Calculations on Heusler Co2MnGa (Fm-3m, cubic) (+4.5% [111] uniaxial strain) with HISS (remark: doubtful; without LO-TO splitting) yield a top zone-centre optical mode of 248 cm⁻¹. As measured, Co2MnGa (Fm-3m) has a highest zone-centre phonon of 260 cm⁻¹ (film, room-temperature infrared reflectance and transmittance).